Within DFT (PBEsol), CsRbTe in P4/nmm is found to have a static dielectric constant of 6.1.
Y2O2BrI in P4mm (+6.75% shear strain between [110] and [001]) was studied in rVV10 (remark: without LO-TO splitting), where its highest zone-center phonon equals 514 cm⁻¹.
When LaFeO3 (Pnma) is measured, the volume is 12.14 Å³/atom (275 K, diffraction). rhombohedral lanthanum ferrite was studied in vdW-DF-cx (remark: doubtful), where its volume equals 11.3 Å³ per atom.
As<sub>2</sub>Cu<sub>2</sub>Nb in P-3m1, #164 was studied in DFT (PBEsol), where its volume equals 15.9 Å³ per atom.
Within DFT (PBEsol), B<sub>2</sub>Ir<sub>3</sub>Y in P6/mmm, #191 is found to have a density of states within about 0.2 eV of the Fermi level of 0.331 states/eV per atom.
AuNaSe<sub>2</sub>Sr in P2/c, #13 was studied in DFT (PBEsol), where its formation energy equals -1.15 eV per atom.
Within r2SCAN meta-GGA, AlHf<sub>4</sub>P in I422, #97 is found to have a density of states within about 0.2 eV of the Fermi level of 0.337 states/eV per atom, a Drude plasma energy (mean over directions) of 2.893 eV, a Drude plasma energy (in the basal plane) of 2.553 eV, a Drude plasma energy (along c) of 3.473 eV, a resistivity times mean free path, ρλ (mean over directions) of 26.24 10⁻¹⁶ Ω m² and a resistivity times mean free path, ρλ (in the basal plane) of 34.45 10⁻¹⁶ Ω m².
K<sub>2</sub>S<sub>3</sub>SeTa<sub>2</sub> in P3m1, #156 was studied in SCAN+rVV10, where its hole mass (harmonic mean over directions) equals 0.483 m_e.
Within r²SCAN+D3(BJ)-ATM, bismuth sodium titanate in P4mm, #99 (remark: without LO-TO splitting) is found to have a highest zone-center phonon of 807 cm⁻¹.
Within rSCAN, CuGaZr<sub>6</sub> in Pm-3, #200 is found to have a formation energy of -0.18 eV per atom.
Within r2SCAN meta-GGA, KN3 in P4/mmm is found to have an electron effective mass of 0.71 electron masses.
CuGaTi<sub>4</sub> in I422, #97 was studied in DFT (PBEsol) (remark: doubtful), where its phonon-limited resistivity at 300 K equals 122.7 μΩ cm.
Within DFT-LDA, ClH<sub>6</sub>IO<sub>2</sub> in R3m, #160 (-3% biaxial strain in the (0001) plane) (remark: doubtful: it relaxed to a cell whose proportions differ from the given one's by over 8%) is found to have a lowest optical phonon at the zone centre (negative if imaginary) of 76.40 cm⁻¹.
titanium orthosilicate in Cmmm, #65 was studied in r2SCAN meta-GGA, where its lowest optical phonon at the zone centre (negative if imaginary) equals 122.6 cm⁻¹.
Within DFT (PBEsol), Ru4NiPd3Si4 in I-42m is found to have a density of states within about 0.4 eV of the Fermi level of 0.947 states/eV per atom, a spin polarisation near the Fermi level of -4.09 % and a largest spin moment on one atom of 0.292 μB.
Within rVV10, SSeSn<sub>2</sub>Te<sub>2</sub> in P3m1, #156 is found to have a density of 5.788 g/cm³, a mean distance to the nearest neighbour of 2.849 Å, a lattice constant a of 4.023 Å, a lattice constant c of 12.36 Å and a mean distance from the Sn site to its first shell of neighbours of 2.852 Å.